{"formula": "monoclinic Bi7O18Ta3", "sg": "C2/m", "xc": "r2SCAN meta-GGA", "remark": "has imaginary modes; without LO-TO splitting", "maximum zone-center phonon frequency (no LO-TO splitting) [cm^-1]": 912}
{"formula": "orthorhombic AuLaSeSrTe2", "sg": "Cmcm", "xc": "r2SCAN+rVV10", "remark": "without LO-TO splitting", "maximum zone-center phonon frequency (no LO-TO splitting) [cm^-1]": 155}
{"formula": "trigonal O8W2Zr", "sg": "P-3m1", "experiment": "O8W2Zr (P213): highest zone-centre phonon = 1030 cm⁻¹ (powder, 298 K, Raman)", "xc": "r2SCAN+rVV10", "remark": "without LO-TO splitting", "maximum zone-center phonon frequency (no LO-TO splitting) [cm^-1]": 1048}
{"formula": "trigonal IrMnO6Sc", "sg": "P-31c", "xc": "r2SCAN+U", "remark": "without LO-TO splitting", "maximum zone-center phonon frequency (no LO-TO splitting) [cm^-1]": 598}
{"formula": "rhombohedral As2Se3", "sg": "R-3m", "xc": "r2SCAN+rVV10", "remark": "without LO-TO splitting", "maximum zone-center phonon frequency (no LO-TO splitting) [cm^-1]": 256}
{"formula": "Al4B6O15", "sg": "R3", "xc": "r2SCAN meta-GGA", "remark": "without LO-TO splitting", "maximum zone-center phonon frequency (no LO-TO splitting) [cm^-1]": 1420}
{"formula": "HgZnSe2", "sg": "Pmn21", "xc": "r2SCAN+rVV10", "remark": "without LO-TO splitting", "maximum zone-center phonon frequency (no LO-TO splitting) [cm^-1]": 220}
{"formula": "monoclinic HfMn2Te4", "sg": "C2/m", "xc": "r2SCAN+rVV10", "remark": "without LO-TO splitting", "maximum zone-center phonon frequency (no LO-TO splitting) [cm^-1]": 190}
{"formula": "monoclinic SnH5C2PO3", "sg": "Cc", "xc": "r2SCAN+rVV10", "remark": "without LO-TO splitting", "maximum zone-center phonon frequency (no LO-TO splitting) [cm^-1]": 3101}
{"formula": "ZnMnCr4S8", "sg": "F-43m", "xc": "r2SCAN meta-GGA", "remark": "without LO-TO splitting", "maximum zone-center phonon frequency (no LO-TO splitting) [cm^-1]": 385}
{"formula": "orthorhombic F5HfRb", "sg": "Cmce", "xc": "r2SCAN meta-GGA", "remark": "without LO-TO splitting", "maximum zone-center phonon frequency (no LO-TO splitting) [cm^-1]": 625}
{"formula": "orthorhombic BaBrMnO2", "sg": "Cmcm", "xc": "r2SCAN+U", "remark": "without LO-TO splitting", "maximum zone-center phonon frequency (no LO-TO splitting) [cm^-1]": 637}
{"formula": "monoclinic O9RhV3", "sg": "C2/c", "xc": "r2SCAN meta-GGA", "remark": "without LO-TO splitting", "maximum zone-center phonon frequency (no LO-TO splitting) [cm^-1]": 988}
{"formula": "EuCu2Ge2", "sg": "I4/mmm", "xc": "r2SCAN meta-GGA", "remark": "without LO-TO splitting", "maximum zone-center phonon frequency (no LO-TO splitting) [cm^-1]": 221}
{"formula": "SiS2", "sg": "Pna21", "experiment": "SiS2 (bulk chain structure of edge-sharing tetrahedra, Ibam): highest zone-centre phonon = 630 cm⁻¹ (Raman)", "xc": "r2SCAN meta-GGA", "remark": "without LO-TO splitting", "maximum zone-center phonon frequency (no LO-TO splitting) [cm^-1]": 572}
{"formula": "monoclinic MgTe4Y2", "sg": "C2/m", "xc": "r2SCAN+rVV10", "remark": "without LO-TO splitting", "maximum zone-center phonon frequency (no LO-TO splitting) [cm^-1]": 240}
{"formula": "monoclinic Al2CoF9", "sg": "C2/m", "xc": "r2SCAN+U", "remark": "has imaginary modes; without LO-TO splitting", "maximum zone-center phonon frequency (no LO-TO splitting) [cm^-1]": 746}
{"formula": "triclinic La5Mo4O16", "sg": "P1", "xc": "r2SCAN+U", "remark": "without LO-TO splitting", "maximum zone-center phonon frequency (no LO-TO splitting) [cm^-1]": 755}
{"formula": "monoclinic Ba2MgO7Si2", "xc": "r2SCAN meta-GGA", "remark": "without LO-TO splitting", "maximum zone-center phonon frequency (no LO-TO splitting) [cm^-1]": 978}
{"formula": "orthorhombic CaFeOSe", "sg": "Pnma", "xc": "r2SCAN meta-GGA", "remark": "without LO-TO splitting", "maximum zone-center phonon frequency (no LO-TO splitting) [cm^-1]": 587}
{"formula": "triclinic Au2F8Ru", "sg": "P-1", "xc": "r2SCAN+rVV10", "remark": "has imaginary modes; without LO-TO splitting", "maximum zone-center phonon frequency (no LO-TO splitting) [cm^-1]": 656}
{"formula": "monoclinic GeNaO5Ta", "sg": "C2/c", "xc": "r2SCAN meta-GGA", "remark": "without LO-TO splitting", "maximum zone-center phonon frequency (no LO-TO splitting) [cm^-1]": 958}
{"formula": "cubic AuRb", "sg": "Pm-3m", "xc": "r2SCAN meta-GGA", "remark": "without LO-TO splitting", "maximum zone-center phonon frequency (no LO-TO splitting) [cm^-1]": 71}
{"formula": "tetragonal Na3SbS4", "sg": "P-421c", "xc": "r2SCAN meta-GGA", "remark": "without LO-TO splitting", "maximum zone-center phonon frequency (no LO-TO splitting) [cm^-1]": 392}